PBEsol+D3 predicts that an AlGa<sub>4</sub>Sb<sub>5</sub>(11-20) slab in R3m, rhombohedral (4.4 Å thick) has an electron affinity of 3.71 eV.
GGA-PBEsol predicts that a neutral O vacancy defect (Vac<sub>O</sub>) (next to 2 Ta and 1 Y) in O<sub>8</sub>ScTa<sub>2</sub>Y in P2, monoclinic (supercell of 24 atoms) has a mean outward shift of the defect site's first shell of neighbours of -0.042 Å and a largest shift of a host atom of 0.114 Å.
HSE06@PBE predicts that a layered hexagonal aluminum nitride(0001) slab (6.3 Å thick) has a calculated smallest direct gap of 4.940 eV. In the lab, AlN (F-43m) shows a smallest direct gap of 5.93 eV (film, spectroscopic ellipsometry).
revPBE+D3(BJ) gives a CaCdF<sub>4</sub>(101) slab in P4/mmm, tetragonal (6.4 Å thick) (remark: doubtful: it includes the strain energy of another functional's geometry) a surface energy of 0.56 J/m².
revPBE gives a free-standing 2D crystal of As<sub>4</sub>CrI<sub>4</sub>Mo<sub>2</sub>W (remark: doubtful: it includes the strain energy of another functional's geometry) an energy of mixing from WMoAs2I2 and CrMoAs2I2 as such sheets of 59.35 meV/atom.
HSE06@PBE predicts that an AlGa<sub>3</sub>N<sub>4</sub>(010) slab in Cm, monoclinic (4.8 Å thick) has a calculated band gap of 2.55 eV. Measurements on Al0.25Ga0.75N (alloy) find an optical gap of 4.2 eV (film, nanostructure, 10 K, approximate absorption edge, waveguide layer in GaN quantum dot heterostructure, photoluminescence excitation).
PBE+D3(BJ) gives a neutral S vacancy (site 8 of 9) in Hf5S9Se in P3m1 (45-atom cell) a mean outward shift of the defect site's first shell of neighbours of 0.317 Å and a largest shift of a host atom of 0.336 Å.
AM05 predicts that a MnP-type nickel monosilicide(100) slab (7.6 Å thick) has a density of states within about 0.2 eV of the Fermi level of 0.560 states/eV per atom.
AM05 predicts that substitutional Si on the Al site (Si<sub>Al</sub>) in Al<sub>2</sub>Ta<sub>3</sub>W<sub>3</sub> in R32, rhombohedral (12.5% Si substitution) (remark: doubtful) has a density of states within about 0.4 eV of the Fermi level of 0.659 states/eV per atom.
DFT-LDA gives neutral antisite Ga on the In sublattice (Ga<sub>In</sub>) (site 1 of 2) in AlGaInSb<sub>3</sub> in P1, triclinic (supercell of 24 atoms) a calculated gap between filled and empty levels of 0.048 eV.
GGA-PBEsol predicts that a neutral C vacancy defect (Vac<sub>C</sub>) in smithsonite (zinc carbonate) (supercell of 40 atoms) has a calculated widest gap near the Fermi level of 2.340 eV and a calculated gap between filled and empty levels of 0.000 eV.
optB88-vdW gives Ga<sub>5</sub>InTe<sub>6</sub> in Cm, monoclinic a calculated band gap of 0.89 eV.
DFT-LDA gives a Ge<sub>7</sub>KNa(11-20) slab in P3m1, trigonal (6.3 Å thick) a work function of 2.75 eV.
PBE+D3 predicts that AsBi<sub>4</sub>BrSe<sub>2</sub>Te<sub>2</sub> in Cm, monoclinic (remark: doubtful: it includes the strain energy of another functional's geometry) has an energy of mixing from Bi4AsTe4Br and Bi4AsSe4Br in the C2/m structure of 0.286 meV/atom.
GGA-PBE predicts that MoSi<sub>4</sub>W in Cmmm, orthorhombic has a volume of 13.6 Å³ per atom.
AM05 gives a CoNi(10-10) slab in R-3m, rhombohedral (4.2 Å thick) (remark: doubtful: it includes the strain energy of another functional's geometry) a surface energy of 3.20 J/m².
GGA-PBEsol predicts that a (100)-cut slab of HfSi<sub>2</sub>Zr (thickness ≈ 11 Å, indices referred to the ordered cell, Ta substituted for the outermost Zr) has a work function of 4.20 eV.
GGA-PBEsol predicts that a CdLa<sub>2</sub>Rh<sub>2</sub>(100) slab in P4/mbm, tetragonal (7.6 Å thick) has a work function of 2.53 eV.
GGA-PBE gives an InN<sub>4</sub>Sc<sub>3</sub>(010) slab in C2/m, monoclinic (4.9 Å thick) a mean distance to the nearest neighbour of 2.193 Å, a distance between the film's outermost nuclei of 3.407 Å and a shortest distance between two atoms of 2.095 Å.
r²SCAN gives a neutral O vacancy defect (Vac<sub>O</sub>) (4-fold site) in O<sub>4</sub>SiSn in Cmmm, orthorhombic (supercell of 24 atoms) a mean outward shift of the defect site's first shell of neighbours of -0.208 Å and a largest shift of a host atom of 0.814 Å.
HSE gives a cubic silver oxide(111) slab in Pn-3m, cubic (10.9 Å thick) a calculated smallest direct gap of 1.496 eV. Experimentally, bulk Ag2O (Pn-3m) has a band gap of 1.2 eV (300 K).
GGA-PBEsol predicts that O<sub>5</sub>SbTa in Cc, monoclinic (remark: doubtful: it includes the strain energy of another functional's geometry) has an energy of formation of -2.11 eV per atom.
MACE-MPA-0 (machine-learned potential) gives beta-Ga2O3 in C2/m a volume of 10.9 Å³ per atom. Measurements on it find a volume of 10.44 Å³/atom (273 K, diffraction).
GGA-PBEsol gives a free-standing 2D crystal of iron(II) sulfide (FeS) a work function of 4.87 eV.